DFT-r2SCAN run on ferroelectric LN finished: length of lattice vector a = 5.133 Å, c-axis length = 13.88 Å [experiment: a = 5.15, c = 13.864 Å (single crystal, congruent composition, Li/Nb = 0.944)]
DFT-r2SCAN run on copper (Cu), Be at a substitutional site, x_Be = 3.7% finished: length of lattice vector a = 3.565 Å, ⟨dNN⟩ (dopant site, 12-fold coordination) = 2.493 Å, change in average atomic volume = -0.878 %
DFT-r2SCAN run on CaNiAsN (P4/nmm, No. 129), Ti dopant on a Ca site, 1 out of 8 finished: length of lattice vector a = 3.694 Å, c-axis length = 8.517 Å, ⟨dNN⟩ (dopant site, 5-fold coordination) = 2.133 Å, change in average atomic volume = -1.546 %
DFT-r2SCAN run on In4Al2P3As3 (P3m1, No. 156) finished: length of lattice vector a = 4.146 Å, c-axis length = 20.32 Å
DFT-r2SCAN run on tetragonal barium titanium oxide, Sr dopant on a Ba site, 1 out of 8 finished: length of lattice vector a = 3.965 Å, c-axis length = 4.085 Å, ⟨dNN⟩ (dopant site, 12-fold coordination) = 2.803 Å, change in average atomic volume = -1.051 %
DFT-r2SCAN run on Sn6Si5C (Cm, No. 8) finished: length of lattice vector a = 15.37 Å, unit-cell edge length b = 4.088 Å, c-axis length = 9.937 Å
DFT-r2SCAN run on SrCu2SiS4 (I-42m) finished: length of lattice vector a = 6.208 Å, c-axis length = 8.194 Å
DFT-r2SCAN run on V3Al (Pm-3n, No. 223) finished: length of lattice vector a = 4.786 Å [experiment: a = 4.85 Å (A15)]
DFT-r2SCAN run on Sb4Te3 (R-3m, No. 166), Ir dopant on a Sb site (3-fold site), 1 out of 16 finished: length of lattice vector a = 4.307 Å, c-axis length = 41.84 Å, ⟨dNN⟩ (dopant site, 3-fold coordination) = 2.692 Å, change in average atomic volume = -4.036 %
r²SCAN+D3(BJ) run on TiSnSe4 (P-3m1, No. 164) finished: length of lattice vector a = 3.698 Å, c-axis length = 24.52 Å
DFT-HSE06 run on BaLa2PdO5 (P4/mbm, No. 127), In dopant on a Pd site, 1 out of 4 finished: length of lattice vector a = 6.879 Å, c-axis length = 6.044 Å, ⟨dNN⟩ (dopant site, 4-fold coordination) = 2.039 Å, change in average atomic volume = 2.284 %
r²SCAN+D3(BJ) run on InGa3Te2Se2 (R3m, No. 160) finished: length of lattice vector a = 3.978 Å, c-axis length = 50.02 Å
DFT-r2SCAN run on TiAu4 (I4/m, No. 87), Al dopant on an Au site, x_Al = 4.17% finished: length of lattice vector a = 6.464 Å, c-axis length = 4.046 Å, ⟨dNN⟩ (dopant site, 12-fold coordination) = 2.848 Å, change in average atomic volume = -0.271 %
DFT-r2SCAN run on Ti2Co6B (Fm-3m, No. 225), Pt dopant on a Co site, 1 out of 24 (remark: doubtful) finished: length of lattice vector a = 7.327 Å, mean dopant–nearest-neighbour distance = 2.042 Å, change in average atomic volume = 1.514 %
DFT-r2SCAN run on Y2AgZn4Al3 (P-4m2) finished: length of lattice vector a = 4.159 Å, c-axis length = 10.74 Å
DFT-PBEsol run on TaRuCoPt (Pmmm, No. 47) finished: length of lattice vector a = 3.724 Å, unit-cell edge length b = 3.765 Å, c-axis length = 3.920 Å
DFT-HSE06 run on Rb2SeBr4 (I4/mmm, No. 139), S dopant on a Br site, 1 out of 16 finished: length of lattice vector a = 7.823 Å, c-axis length = 9.183 Å, mean dopant–nearest-neighbour distance = 2.091 Å, change in average atomic volume = 0.534 %
r²SCAN+rVV10 run on Ge2SbS3 (P-1), Se substituting for Sb, 1 in 6 finished: length of lattice vector a = 3.537 Å, unit-cell edge length b = 7.495 Å, c-axis length = 10.59 Å, ⟨dNN⟩ (dopant site, 2-fold coordination) = 2.288 Å, change in average atomic volume = -0.524 %
DFT-PBEsol run on Bi2Sn3As6 (Cm, No. 8), vanadium dopant on a Sn site (site 3 of 3), 1 out of 9 finished: length of lattice vector a = 7.026 Å, unit-cell edge length b = 4.053 Å, c-axis length = 18.67 Å, ⟨dNN⟩ (dopant site, 6-fold coordination) = 2.660 Å, change in average atomic volume = -2.312 %
DFT-PBEsol run on YbVO4 (I41/amd), Ti substituting for Yb, 1 in 6 finished: length of lattice vector a = 6.938 Å, c-axis length = 6.130 Å, ⟨dNN⟩ (dopant site, 8-fold coordination) = 2.196 Å, change in average atomic volume = -2.288 %
DFT-r2SCAN run on germanium (Ge), Ag at a substitutional site, 1 out of 32 finished: length of lattice vector a = 5.690 Å, ⟨dNN⟩ (dopant site, 4-fold coordination) = 2.494 Å, change in average atomic volume = 0.784 %
DFT-r2SCAN run on CdHg2Zn2S5 (R3m), In substituting for Cd, 1 in 4 finished: length of lattice vector a = 3.997 Å, c-axis length = 50.55 Å, ⟨dNN⟩ (dopant site, 4-fold coordination) = 2.485 Å, change in average atomic volume = 0.529 %
DFT-r2SCAN run on cubic antiperovskite Ca3GeO (Pm-3m, No. 221), Cu dopant on a Ca site, 1 out of 21 finished: length of lattice vector a = 4.680 Å, ⟨dNN⟩ (dopant site, 2-fold coordination) = 2.185 Å, change in average atomic volume = -1.577 %
DFT-PBEsol run on ThCr2Si2-type BaRu2As2 (I4/mmm) finished: length of lattice vector a = 4.145 Å, c-axis length = 12.05 Å [experiment: a = 4.152, c = 12.25 Å (ThCr2Si2-type tetragonal, 300 K, powder XRD)]
r²SCAN+D3(BJ) run on 2H-tungsten disulphide, Ge dopant on a S site, 1 out of 16 finished: length of lattice vector a = 3.175 Å, c-axis length = 12.30 Å, ⟨dNN⟩ (dopant site, 3-fold coordination) = 2.607 Å, change in average atomic volume = -0.465 %
DFT-PBEsol run on MnFe4 (R-3m, No. 166) finished: length of lattice vector a = 3.931 Å, c-axis length = 12.05 Å, crystal density = 8.597 g/cc, average nearest-neighbor distance ⟨dNN⟩ = 2.405 Å, shortest interatomic contact = 2.405 Å
DFT-r2SCAN run on Pb4Sn2SeTe5 (P3m1, No. 156), Au dopant on a Pb site (site 4 of 4), 1 out of 12 finished: length of lattice vector a = 4.551 Å, c-axis length = 22.22 Å, ⟨dNN⟩ (dopant site, 6-fold coordination) = 3.131 Å, change in average atomic volume = -0.972 %
DFT-r2SCAN run on chalcopyrite lithium aluminum telluride, Cd dopant on an Al site, 1 out of 16 finished: length of lattice vector a = 6.407 Å, c-axis length = 11.82 Å, ⟨dNN⟩ (dopant site, 4-fold coordination) = 2.813 Å, change in average atomic volume = 0.530 %
DFT-r2SCAN run on Au9Sn (C2/m) finished: length of lattice vector a = 9.416 Å, unit-cell edge length b = 4.191 Å, c-axis length = 9.170 Å, crystal density = 17.36 g/cc, average nearest-neighbor distance ⟨dNN⟩ = 2.898 Å, lattice parameter β (conventional cell) = 91.64 deg
DFT-r2SCAN run on Nb3V2N5 (P-6m2, No. 187) finished: length of lattice vector a = 2.878 Å, c-axis length = 13.90 Å
DFT-PBEsol run on SrPd5Bi2, (001)-cut slab, ≈12-Å-thick layer, indices in the ordered crystal's lattice basis finished: length of lattice vector a = 4.150 Å, unit-cell edge length b = 6.978 Å, average nearest-neighbor distance ⟨dNN⟩ = 2.742 Å, thickness between the outermost atoms = 11.09 Å
DFT-PBEsol run on CePdSb (P6_3/mmc, No. 194) finished: length of lattice vector a = 4.555 Å, c-axis length = 7.778 Å, crystal density = 8.752 g/cc, average nearest-neighbor distance ⟨dNN⟩ = 2.843 Å, shortest interatomic contact = 2.630 Å